According to GW (G0W0@PBE), magnesium silicon nitride (P3m1) has a theoretical smallest direct gap of 3.015 eV. As measured, MgSiN2 (Pna21) has a smallest direct gap of 6.35 eV (film, optical transmittance).
According to vdW-DF-cx, HZO (P-4m2) has a theoretical smallest direct gap of 4.245 eV.
At the HSE06 level, wurtzite cadmium sulphide (P6_3mc) shows a theoretical smallest direct gap of 1.956 eV. Experiment gives it a band gap of 2.4 eV (greenockite).
According to GW (G0W0@PBE), GaAl2As3 (P3m1) has a theoretical smallest direct gap of 1.907 eV.
According to GW (G0W0@PBE), 2H-molybdenum ditelluride (P6_3/mmc) has a theoretical smallest direct gap of 1.415 eV. When it is measured, the smallest direct gap is 1.06 eV (spectroscopic ellipsometry).
At the GW (G0W0@PBEsol) level, Ba2ZrTiO6 (P4/mmm) (under an applied pressure of 16 GPa) shows a theoretical smallest direct gap of 4.054 eV.
At the PBEsol level, cobalt fluoride (P4_2/mnm) (at the lattice parameters of MnF2) shows a theoretical smallest direct gap of 0.417 eV.
According to HSE06@PBE, rubidium lanthanum tantalate (P4/mmm) ((110)-plane biaxial strain: +2%) has a theoretical smallest direct gap of 4.316 eV.